DFT results

| Compound | Symmetry | Case | Theory | Computed electronic band gap [eV] | observed |
|---|---|---|---|---|---|
| HgCd2Te3 | Imm2 | - | WC | 0.3 | - |
| Hf2GeSiO8 | I-4 | - | r2SCAN meta-GGA | 5.2 | - |
| Ga2PAs | P3m1 | - | HSEsol | 1.8 | Ga2PAs (alloy, F-43m): band gap = 2.0 eV (300 K) |
| TiZrSr2O6 | P4/mmm | - | DFT (PBEsol) | 2.3 | - |
| SnMg2SiN4 | I-4 | biaxially strained by +1.5% in the (100) plane | revPBE | 2.0 | - |
| Sc5InN6 | P-3m1 | - | DFT-LDA | 0.2 | - |
| MoTi3Si4 | Pmmm | biaxially strained by -0.75% in the (010) plane | vdW-DF-cx | 0.0 | - |
| HgZnSSe | R3m | +2% axial strain along [11-20] at fixed cross-section | HSE06@PBE | 1.1 | - |
| SnWS3Se | P3m1 | biaxially strained by +1% in the (0001) plane | PBE+D3(BJ) | 0.0 | - |
| Sn2Ag3Cu3 | P4mm | at 2.5 gigapascals | RPBE | 0.0 | - |
| CuAuCo | P3m1 | - | rSCAN | 0.0 | - |
| TiCs2Cl3Br3 | R3m | at 3 gigapascals | HSE06 hybrid DFT | 2.6 | - |